DFT results

- α-RbN<sub>3</sub>: HSE06 computed largest energy gap near the Fermi level 5.520 eV, computed electronic gap between occupied and empty levels 5.520 eV
- YScNb2O8 (C2), Cl substituting for O (site 4 of 4), 1 in 16: PBEsol computed largest energy gap near the Fermi level 2.546 eV, computed electronic gap between occupied and empty levels 0.102 eV
- Mg2CdZnO4 (P-4m2), Ag substituting for Zn, 1 in 8: LDA computed largest energy gap near the Fermi level 0.728 eV, computed electronic gap between occupied and empty levels 0.118 eV
- Rb<sub>4</sub>CuSi<sub>2</sub>O<sub>7</sub> (P-1, No. 2), substitutional sulfur on the oxygen site (site 3 of 4), 1 in 14: LDA (remark: doubtful) computed largest energy gap near the Fermi level 1.700 eV
- ordered Hf<sub>0.25</sub>Zr<sub>0.75</sub>O<sub>2</sub> (I-42m, No. 121): LDA computed largest energy gap near the Fermi level 3.999 eV, computed electronic gap between occupied and empty levels 3.999 eV
- Zn4SSeTe2 (R3m): HSE06 computed largest energy gap near the Fermi level 1.398 eV, computed electronic gap between occupied and empty levels 1.398 eV
- rubidium zinc phosphide RbZn<sub>4</sub>P<sub>3</sub> (R-3m, No. 166): r²SCAN+D3(BJ) computed largest energy gap near the Fermi level 0.688 eV, computed electronic gap between occupied and empty levels 0.688 eV
- Y3ScO6 (R-3): GW (G0W0@r²SCAN) computed largest energy gap near the Fermi level 6.244 eV, computed electronic gap between occupied and empty levels 6.244 eV
- Ga<sub>3</sub>NP<sub>2</sub> (Imm2, No. 44), substitutional antimony on the phosphorus site, 1 in 10: HSE06 computed largest energy gap near the Fermi level 0.819 eV, computed electronic gap between occupied and empty levels 0.819 eV
- Zn2SSe (Pm): r²SCAN+D3(BJ) computed largest energy gap near the Fermi level 2.228 eV, computed electronic gap between occupied and empty levels 2.228 eV
- Al<sub>5</sub>NP<sub>4</sub> (I-4, No. 82), neutral phosphorus-site vacancy, 30-atom cell: HSE06 computed largest energy gap near the Fermi level 0.914 eV, computed electronic gap between occupied and empty levels 0.600 eV, net spin magnetic moment per cell 1 μ_B, maximum local spin moment 0.062 μ_B
- cadmium mercury zinc telluride Cd<sub>2</sub>Hg<sub>3</sub>Zn<sub>3</sub>Te<sub>8</sub> (P-4, No. 81), substitutional aluminum on the zinc site (site 2 of 2), 1 in 6: HSE06 computed largest energy gap near the Fermi level 0.941 eV, computed electronic gap between occupied and empty levels 0.000 eV
- ordered Sc<sub>0.5</sub>Al<sub>0.5</sub>N (P2/m, No. 10): LDA computed largest energy gap near the Fermi level 0.620 eV, computed electronic gap between occupied and empty levels 0.620 eV
- CuAuF5 (C2/c), Cl substituting for F (next to 1 Au), 1 in 20: HSE06+D3(BJ) computed largest energy gap near the Fermi level 3.065 eV, computed electronic gap between occupied and empty levels 3.065 eV, net spin magnetic moment per cell 4 μ_B, maximum local spin moment 0.836 μ_B
- orthorhombic GeSe: HSEsol computed largest energy gap near the Fermi level 1.381 eV, computed electronic gap between occupied and empty levels 1.381 eV [experiment: band gap 1.16 eV (orthorhombic)]
- Ca2Sb2O7 (Imma), Se substituting for O (2-fold site), 1 in 28: SCAN+rVV10 computed largest energy gap near the Fermi level 1.889 eV, computed electronic gap between occupied and empty levels 1.889 eV [experiment: undoped Ca2Sb2O7 (orthorhombic, Imma): band gap 4.5 eV (powder, UV-vis diffuse reflectance)]